In4Se3S2 (space group C2/m, no. 12)
functional: MACE-MPA-0 (machine-learned potential)
lowest zone-center optical phonon frequency (negative if imaginary): 52.09 1/cm

AuNiSr2P2 (space group P-6m2, no. 187)
functional: DFT-PBEsol
lowest zone-center optical phonon frequency (negative if imaginary): 69.67 1/cm

IrGaGe (space group F-43m), on the lattice of CoGaGe
functional: PBEsol+SOC
DOS within ~0.2 eV of EF: 0.484 states/eV per atom
average electron speed at the Fermi level: 7.788 10⁵ m/s

CuAu5 (space group P4/mmm, no. 123)
functional: DFT-HSE06
lowest zone-center optical phonon frequency (negative if imaginary): 37.20 1/cm

RhNi4Al5 (space group P4/mmm)
functional: PBEsol+DMFT
largest screened d-shell local moment in the paramagnetic phase: 0.041 μ_B
highest instantaneous on-site magnetic moment of the d electrons: 1.102 μ_B
mass enhancement m*/m: 1.155

AlIn3As4 (space group Pmm2, no. 25)
functional: r²SCANh
calculated Eg: 1.10 eV

NiAuMg2 (space group P4/mmm, no. 123)
functional: PET-OMat-S (machine-learned potential)
ΔHf: -0.36 eV atom⁻¹

In2MgCl4 (space group C2/m, no. 12)
functional: r²SCAN+rVV10
lowest zone-center optical phonon frequency (negative if imaginary): 30.18 1/cm

TiTaGe2Si2 (space group C2/m, no. 12)
functional: DFT-PBEsol
bulk modulus K: 152 GPa

TiZrSi (space group I4/mmm, no. 139)
functional: OFR2
DOS within ~0.2 eV of EF: 0.939 states/eV per atom

Al2Zn4Ba2SiGe (space group Amm2, no. 38), -1.5% uniaxial strain along [001]
functional: DFT-r2SCAN
maximum first-shell bond length around germanium: 2.693 Å
mean transverse normal strain: 0.506 %

V3SnN (space group Pm-3m)
functional: DFT-PBEsol
crystal density: 7.514 g/cm3
nearest-neighbor distance averaged over all atoms: 2.155 Å
a-axis length: 3.981 Å
average Sn-site bond length (12 nearest neighbors): 2.815 Å

Hg4S3Te (space group R3m), on the lattice of Cd4S3Te
functional: DFT-PBEsol
remark: without LO-TO splitting
maximum zone-center phonon frequency (no LO-TO splitting): 282 1/cm

RbBiIn2I6 (space group R3)
functional: DFT-PBEsol
elastic stiffness coefficient c44: 4.55 GPa

TiAgCuFr2Se4 (space group C222, no. 21)
functional: TM
volume per atom: 28.9 Å^3/atom

CaK2H3F (space group Immm, no. 71), +1% biaxial strain in the (001) plane, other dimensions held
functional: DFT-PBEsol
remark: without LO-TO splitting
maximum zone-center phonon frequency (no LO-TO splitting): 1226 1/cm

GaFe2B2 (space group Cmmm, no. 65)
functional: r²SCAN+SOC
magnetic moment per atom: 0.61 μ_B/atom

InCu2Sr2 (space group Immm, no. 71)
functional: DFT-HSE06
volume per atom: 26.4 Å^3/atom

BiLaMg2O6 (space group R-3, no. 148)
functional: mTASK
orientationally averaged effective hole mass (harmonic average): 1.518 m_e

Na2GeN2 (space group I4/mmm), -0.75% biaxial strain in the (100) plane
functional: CHGNet 0.3.0 (machine-learned potential)
volume per atom: 15.5 Å^3/atom

Ga3AlCaO7 (space group P1, no. 1)
functional: DFT-PBEsol
ΔHf: -2.38 eV atom⁻¹

fluorite-type Sn2Pt, +2.4% biaxial strain in the (110) plane
functional: PET-OMAD-S (machine-learned potential)
volume per atom: 22.7 Å^3/atom
measured: unstrained Sn2Pt (Fm-3m): volume = 22.19 Å³/atom (diffraction)

CoAsO4 (space group C2/m, no. 12), at 4 GPa
functional: rVV10
calculated Eg: 1.13 eV

InNi2La (space group R-3m, no. 166)
functional: SevenNet-l3i5 (machine-learned potential)
volume per atom: 20.1 Å^3/atom

AlGaCu2S4 (space group I-4, no. 82)
functional: DFT-r2SCAN
remark: doubtful
κl,avg (300 K): 7.872 W/mK
300 K lattice thermal conductivity (LTC) transverse to the c axis: 7.668 W/mK
isotropic average of the lattice thermal conductivity tensor at 300 K in the absence of isotopic disorder: 7.901 W/mK

Pd7Sn (space group Fm-3m)
functional: MACE-MPA-0 (machine-learned potential)
lowest zone-center optical phonon frequency (negative if imaginary): 65.58 1/cm

MgPbSn4Se6 (space group P2/m)
functional: DFT-r2SCAN
lowest zone-center optical phonon frequency (negative if imaginary): -42.12 1/cm

ZnAg2MgBa (space group Imm2, no. 44)
functional: HISS
calculated Eg: 0.00 eV

Zn2PtSr (space group R3m, no. 160)
functional: DFT (LDA)
volume per atom: 21.3 Å^3/atom

ScGaAl2N4 (space group P3m1)
functional: DFT (LDA)
bulk modulus K: 189 GPa

GaLaSi2 (space group P-3m1, no. 164)
functional: DFT-r2SCAN
remark: without LO-TO splitting
maximum zone-center phonon frequency (no LO-TO splitting): 325 1/cm

NiAlPSe (space group R3m)
functional: DFT-r2SCAN
DOS within ~0.2 eV of EF: 0.822 states/eV per atom
average electron speed at the Fermi level: 3.865 10⁵ m/s